DFT results

Ca2Co2N3 in C2/m, no. 12, under 5 GPa pressure
functional: PBEsol+DMFT
calculated E_g: 0.0 eV

AgAlO2 in P6_3/mmc, no. 194, +1.2% (11-20) biaxial strain
functional: DD-r2SCANH
calculated E_g: 3.1 eV
observed: unstrained AgAlO2 (Pna21): band gap 2.83 eV

CdFeC2O6 in R-3, spins alternating (10-11) planes
functional: PBE0
calculated E_g: 4.2 eV

ZrSe2 in P4/nmm, no. 129, lattice fixed to that of PuSe2
functional: HISS
calculated E_g: 0.0 eV
observed: unstrained ZrSe2 (1T, P-3m1): band gap 1.1 eV

ZnCdAs8 in P-1
functional: hybrid DFT (HSE06)
calculated E_g: 0.0 eV

LiAlS2 in I-42d, no. 122
functional: hybrid DFT (HSE06)
calculated E_g: 4.6 eV

Rh3PtCu4 in P2/m, no. 10, under 12 GPa pressure
functional: DFT-PBEsol
calculated E_g: 0.0 eV

LiAgSc2Se4 in I-4, no. 82
functional: DFT (r2SCAN)
calculated E_g: 2.1 eV

Li2MgCl4 in Cmmm, no. 65
functional: DFT-PBEsol
calculated E_g: 5.8 eV

CsGeSbI6 in P-31c
functional: GW (G0W0@PBE)
calculated E_g: 3.5 eV

MgSc2SnO in P4/mmm, no. 123
functional: mBEEF
calculated E_g: 0.0 eV

TaZnAl2 in P4/mmm
functional: HSE12s
calculated E_g: 0.0 eV

MgAlInSiO6 in R3, no. 146
functional: hybrid DFT (HSE06)
calculated E_g: 5.4 eV

ZrMo2S8 in P-3m1, no. 164
functional: HSE06+D3(BJ)
calculated E_g: 1.0 eV

Ta2Nb2CN in P3m1
functional: hybrid DFT (HSE06)
calculated E_g: 0.0 eV

Pd2CuIn in P4/mmm, no. 123, under biaxial strain of +2% in the (110) plane, other dimensions fixed
functional: r2SCAN+SOC
calculated E_g: 0.0 eV

SiC2N4 in Pn-3m, no. 224, under biaxial strain of +3% in the (001) plane, other dimensions fixed
functional: PBEsol+D3(BJ)
calculated E_g: 4.1 eV

La4RhZn3 in Pmm2, no. 25
functional: PBEsol+DMFT
calculated E_g: 0.0 eV

LiInGeSe4 in I-4, no. 82
functional: hybrid DFT (HSE06)
calculated E_g: 2.6 eV

ZrAuF6 in Fm-3m, no. 225
functional: DFT (r2SCAN)
calculated E_g: 0.0 eV

CuGa4MnSe8 in R3m, no. 160
functional: hybrid DFT (HSE06)
calculated E_g: 0.0 eV

Rb6H4ClF in C2/m
functional: hybrid DFT (HSE06)
calculated E_g: 4.2 eV

SbGaBr6 in R-3, no. 148
functional: DFT (r2SCAN)
calculated E_g: 1.6 eV

RbKMg2BiSb in Aem2, no. 39
functional: hybrid DFT (HSE06)
calculated E_g: 1.4 eV